DFT results

[WC] ZnScTlSSe3 (space group P1): average volume per atom = 26 Å3/atom
[GGA-PBEsol] Ni2AuCd (space group P4/mmm), -1% uniaxial strain along [100]: average volume per atom = 14 Å3/atom
[AM05] Hf2Ag intermetallic (space group I4/mmm, no. 139): average volume per atom = 20 Å3/atom
[SevenNet-l3i5 (machine-learned potential)] L10 CoPt (space group P4/mmm, no. 123), uniaxially strained by +1% along [001]: average volume per atom = 14 Å3/atom; vs experimental value: unstrained CoPt (P4/mmm): volume 13.34 Å³/atom (diffraction)
[r²SCAN] Tl3H2Br (space group Immm), at 1.5 GPa: average volume per atom = 22 Å3/atom
[r2SCAN+D3(BJ)] ordered GaSe0.5S0.5 (space group R3m, no. 160): average volume per atom = 23 Å3/atom
[TM] ordered Al0.75In0.25Se (space group Pm-3m, no. 221): average volume per atom = 21 Å3/atom
[LDA] ordered Ga0.2In0.8P0.4As0.6 (space group I-4m2, no. 119): average volume per atom = 25 Å3/atom
[LAK] Heusler HfPd2Al (space group Fm-3m): average volume per atom = 17 Å3/atom
[LDA] ordered Cd0.75Zn0.25Te (space group P-4m2, no. 115): average volume per atom = 31 Å3/atom
[revTPSS] Nb2VRh intermetallic (space group P4/mmm, no. 123), (001) plane strained biaxially by +4.5%: average volume per atom = 16 Å3/atom
[PET-OMat-S (machine-learned potential)] indium gallium aluminum antimonide (InGa2Al3Sb6) (space group P3m1, no. 156): average volume per atom = 31 Å3/atom
[r²SCAN] Nb3ZnPt4 intermetallic (space group I4/mmm, no. 139): average volume per atom = 16 Å3/atom
[GGA-PBEsol] TiTaNb intermetallic (space group I4mm, no. 107): average volume per atom = 17 Å3/atom
[HSE] In3BN2P2 (space group P-4m2, no. 115), (001) plane strained biaxially by +1.5%: average volume per atom = 17 Å3/atom
[LDA] sodium gallium arsenide (NaGaAs) (space group C2/m, no. 12), under an applied pressure of 6 GPa: average volume per atom = 20 Å3/atom
[r²SCAN] magnesium yttrium platinum germanide (MgYPtGe2) (space group I-4m2, no. 119): average volume per atom = 19 Å3/atom
[PET-MAD-S 1.6 (machine-learned potential)] ordered Ba0.5Ca0.5InAlTe4 (space group P422, no. 89), (001) plane strained biaxially by -3%: average volume per atom = 34 Å3/atom
[HSE06+D3] NiO2 (space group R-3m): average volume per atom = 10 Å3/atom
[GGA-PBEsol] MgB2GeN4 (space group I-42m, no. 121), under an applied pressure of 8 GPa: average volume per atom = 8 Å3/atom
[PET-OMat-S (machine-learned potential)] Li2GeSTe2 (space group P3m1, no. 156): average volume per atom = 22 Å3/atom
[r²SCAN] IrPt3 intermetallic (space group P4/mmm, no. 123): average volume per atom = 15 Å3/atom
[HSEsol] InGa4PBi4 (space group R3m, no. 160): average volume per atom = 30 Å3/atom
[rSCAN] calcium gold antimonide (Ca2AuSb) (space group Fm-3m, no. 225): average volume per atom = 26 Å3/atom
[r2SCAN+SOC] C49 HfSi2: average volume per atom = 16 Å3/atom; vs experimental value: volume 16.23 Å³/atom (diffraction)
[HSE] spinel CdIn2O4, uniaxially strained by +0.5% along [001]: average volume per atom = 14 Å3/atom; vs experimental value: unstrained CdIn2O4 (Fd-3m): volume 13.75 Å³/atom (diffraction)
[HSE] Sc2HgAl intermetallic (space group P4/mmm, no. 123): average volume per atom = 20 Å3/atom
[r²SCAN] Ga2AlAs3 (space group I-4m2), +2% biaxial strain in the (001) plane: average volume per atom = 23 Å3/atom
[GGA-PBEsol] LaTlSSe (space group R3m): average volume per atom = 29 Å3/atom
[mBEEF] calcium silver gold antimonide (Ca4Ag3AuSb4) (space group Imm2, no. 44): average volume per atom = 26 Å3/atom
[MS-PBEl] CaPt3Al2 intermetallic (space group P6/mmm, no. 191): average volume per atom = 18 Å3/atom
[AM05] CuAl7 intermetallic (space group P4/mmm, no. 123): average volume per atom = 15 Å3/atom